Computed values

crystal  symmetry  case  method  remark  result  measured
antifluorite Li₂S(110) surface  -  4.0 Å film  DFT (PBE)  -  surface energy 0.46 J/m2  -
zinc-blende AlN(110) surface  -  6.2 Å film  PBE0@PBE  -  electron affinity 2.53 eV  AlN (wurtzite, P63mc): electron affinity 1.9 eV (298 K)
CoNiPt  P4/nmm  -  DFT (PBEsol)  -  magnetic moment 0.89 μB/atom  -
cuprite (Cu₂O)  -  (111) slab, 10.0 Å film  HSE03  -  calculated smallest direct gap 1.565 eV  bulk Cu2O (cuprite, Pn-3m): band gap 2.17 eV
AlPS₄  P-42c  Sn_Al center, 1 in 4  PBE+D3(BJ)  -  net spin moment of the cell 0.998 μB; largest spin moment on one atom 0.201 μB  -
Pd  -  Ru_Pd center, 1 in 27  LDA (VWN)  -  density of states within about 0.4 eV of the Fermi level 1.584 states/eV per atom  -
Al₂S₃(0001) surface  R-3c  10.9 Å film  optB86b-vdW  -  electron affinity 5.75 eV  -
C₂SiW(11-20) surface  P3m1  9.3 Å film  optB86b-vdW  -  density of states within about 0.2 eV of the Fermi level 0.348 states/eV per atom  -
C₂SiTa  P3m1  V_Si[0] center (site 2 of 4), 48-atom cell  DFT (PBEsol)  -  density of states within about 0.4 eV of the Fermi level 0.315 states/eV per atom  -
H₆K₂Pt  Fm-3m  -  PBE0@PBE  -  calculated widest gap near the Fermi level 5.678 eV; calculated gap between filled and empty levels 5.678 eV  -
CoNi₂PtSi₄  P2₁/m  -  DFT (PBEsol)  -  calculated band gap 0.00 eV  -
gray antimony (Sb)  -  (0001) slab, 3.7 Å film  DFT (PBEsol)  -  electron affinity 4.21 eV  -
GeSi  Iba2  -  rev-vdW-DF2  doubtful  density of states within about 0.2 eV of the Fermi level 0.127 states/eV per atom  -
pyrite IrO₂  -  -  DFT (PBEsol)  doubtful  density of states within about 0.4 eV of the Fermi level 0.615 states/eV per atom  -
CdGa₂Li  P2/m  V_Ga[0] center (site 2 of 2), 24-atom cell  DFT (PBE)  doubtful: the k-mesh, or the interpolation on it, may be too coarse  density of states within about 0.4 eV of the Fermi level 0.322 states/eV per atom  -
AlGa₄Sb₅(100) surface  Imm2  8.8 Å film  DFT (r2SCAN)  -  mean distance to the nearest neighbour 2.646 Å; distance between the film's outermost nuclei 7.144 Å; shortest distance between two atoms 2.629 Å  -
Lu2AlGaO6  R3  -  DFT (r2SCAN)  -  volume 10.6 Å³/atom  -
Ge₃Pd₂Pt₄  Amm2  -  PET-OMat-S (machine-learned potential)  -  shear modulus (Hill average) 32.66 GPa; Young's modulus (Hill average) 92.08 GPa; highest zone-centre vibration of the computed cell 240.2 cm⁻¹; Poisson's ratio (Hill average) 0.409; longitudinal speed of sound in a polycrystal 3.882 km/s; transverse speed of sound in a polycrystal 1.520 km/s  -
orthorhombic AsCr(010) surface  -  5.4 Å film  DFT (r2SCAN)  -  work function 4.72 eV  -
cubic BaCl2  Fm-3m  (111) surface, 17.1 Å film  PBE0@PBE  -  ionization potential 8.52 eV  -
F₃GeTl  -  Pb_Tl center in a sheet, 1 in 4  DFT (PBEsol)  doubtful  lattice constant b 5.392 Å; change in area per atom -3.837 %  -
orthorhombic SeSn  Pnma  nanosheet, 2 layers  DFT (LDA)  -  ionization potential 4.69 eV  SeSn (orthorhombic (GeS-type, Pnma)): ionisation energy 4.92 eV ((100) face, XPS secondary cut-off)
AsBGaP  P3m1  P_B[0] center, 36-atom cell, from the pure elements  DFT (r2SCAN)  -  formation energy 1.09 eV  -
Ga2NP  P3m1  (11-20) surface, 5.3 Å film  DFT (PBE)  -  ionization potential 5.41 eV  -
Ge₂Zr(010) surface  Cmcm  7.4 Å film  DFT (PBE)  doubtful: it includes the strain energy of another functional's geometry  surface energy 1.20 J/m2  -
Sr2CN2Cl2  C2/m  S substituting for N, 25% S  DFT (PBE)  -  net spin moment of the cell 1 μB; largest spin moment on one atom 0.390 μB  -
GeHfN₈Si₂Sn₂  Pm  -  MACE-MPA-0 (machine-learned potential)  -  highest zone-centre vibration of the computed cell 857.6 cm⁻¹  -
dhcp Ag(10-10) surface  -  7.4 Å film  EAM (force field)  -  surface energy 0.65 J/m2  Ag (Fm-3m): mean surface energy 1.14 J/m² (crystal-vapour)
WMoTe4  -  P substituting for Te (site 2 of 4) in a sheet, 4.17% P  optB88-vdW  doubtful  work function 4.57 eV  -
AsCsF₆  R-3  -  DFT (LDA)  -  electron effective mass 0.86 m_e  -
Cd₂S₃SeZn₂  Pm  -  DFT (PBEsol)  -  formation energy -0.67 eV/atom  -
AuNiPdSn  P3m1  -  WC  doubtful: it includes the strain energy of another functional's geometry  formation energy -0.07 eV/atom  -